Computed values

In the lab, ZnSe (zinc blende, F-43m) shows a highest zone-centre phonon of 205 cm⁻¹ (powder, 300 K, Raman scattering).
Task: estimate the PET-OMat-S (machine-learned potential) result for ZnSe (R3m) (remark: without LO-TO splitting).
Answer: highest Γ-point phonon frequency 225 cm^-1

Task: estimate the rVV10 result for Pb3ZnO4 (Pmm2, No. 25) (remark: without LO-TO splitting).
Answer: highest Γ-point phonon frequency 466 cm^-1

Task: estimate the PET-MAD-S 1.6 (machine-learned potential) result for CoZr2Si2 (C2/m, No. 12) (+1.6% strain along [010], no Poisson relaxation) (remark: without LO-TO splitting).
Answer: highest Γ-point phonon frequency 396 cm^-1

Q: What does SevenNet-l3i5 (machine-learned potential) give for InTi4N2S (P-6m2, No. 187) (remark: without LO-TO splitting)?
A: The highest Γ-point phonon frequency is 528 cm^-1.

Task: estimate the r²SCAN result for Au2RaBr6 (Immm, No. 71) (lattice parameters set to RaAu2Cl6 values) (remark: without LO-TO splitting).
Answer: highest Γ-point phonon frequency 278 cm^-1

Q: What does GGA-PBEsol give for Lu2N (I41/amd, No. 141) (remark: without LO-TO splitting)?
A: The highest Γ-point phonon frequency is 424 cm^-1.

Q: What does GGA-PBEsol give for Al2BaO4 (I41/a, No. 88) (remark: without LO-TO splitting)?
A: The highest Γ-point phonon frequency is 702 cm^-1.

Q: What does PET-MAD-S 1.6 (machine-learned potential) give for Al2In2PAs3 (P3m1, No. 156) (remark: without LO-TO splitting)?
A: The highest Γ-point phonon frequency is 425 cm^-1.

Task: estimate the GGA-PBEsol result for NbAlPb2O6 (P4/mmm, No. 123) (remark: without LO-TO splitting).
Answer: highest Γ-point phonon frequency 716 cm^-1

Q: What does r²SCAN give for Heusler InPd2Mn (remark: without LO-TO splitting)?
A: The highest Γ-point phonon frequency is 183 cm^-1.

Task: estimate the GGA-PBEsol result for AgPtCa6 (Amm2, No. 38) (+2.25% strain along [010], no Poisson relaxation) (remark: without LO-TO splitting).
Answer: highest Γ-point phonon frequency 195 cm^-1

Task: estimate the HSE06+D3 result for PH2F3 (Cmcm, No. 63) (under an applied pressure of 2 GPa) (remark: without LO-TO splitting).
Answer: highest Γ-point phonon frequency 2704 cm^-1